Computed values

Within LDA, RbCuC2 (space group No. 131) is found to have a heat of formation of 0.42 eV per atom.

Within r2SCAN+D3(BJ), C30H15IN9 (space group P1) (at 1 GPa) (remark: doubtful: the cell isn't fully relaxed) is found to have a magnetization M of 0.02 Bohr magnetons per atom.

CuNCO (space group Cm) was studied in r2SCAN+rVV10, where its CBM effective mass equals 1.35 m_0.

Within HSE06, FePt4Zn (space group No. 123) is found to have a magnetization M of 0.66 Bohr magnetons per atom.

Within GGA-PBEsol, wurtzite CdS (B4-type starting model) (remark: without LO-TO splitting) is found to have a highest-frequency Γ mode without LO–TO splitting of 296 cm⁻¹. When CdS (F-43m) is measured, the highest zone-centre phonon is 246 cm⁻¹ (film, 4.1 nm, 100 K, in situ resonant Raman).

ScAuHg (space group No. 123) was studied in r²SCAN, where its single-crystal elastic constant C33 equals 145.0 GPa, its single-crystal elastic constant C44 equals 37.72 GPa and its Voigt-Reuss-Hill Poisson ratio ν_VRH equals 0.370.

Si3C4 (space group No. 12) (shear strain of +4.5% between the [100] and [010] directions) was studied in HSE06, where its calculated band gap equals 1.28 eV.

Within PET-OMat-S (machine-learned potential), RbZnCrF6 (space group No. 149) is found to have a bulk modulus of 34 GPa.

RbBr (space group No. 160) (at the lattice parameters of RbCl) was studied in SOGGA, where its orientationally averaged effective hole mass (harmonic average) equals 1.216 m_0.

Within vdW-DF2, ordered Mg0.5Cd0.5Pt2Ga (space group No. 65) is found to have a volume of 17.6 A^3/atom.

IrSn2 (space group Fm-3m) (-0.75% biaxial strain in the (110) plane) was studied in HSE06, where its calculated band gap equals 0.00 eV. Experiment gives unstrained IrSn2 (Fm-3m) a band gap of 0 eV (a metal, no gap).

Ac2HfN2S2 (space group I4/mmm) (+3% uniaxial strain along [001]) was studied in HSE06, where its calculated direct band gap equals 2.025 eV, its orientationally averaged effective hole mass (harmonic average) equals 0.377 m_0, its strain energy equals 7.052 meV per atom and its uniaxial stress (tension positive) equals 3.533 GPa.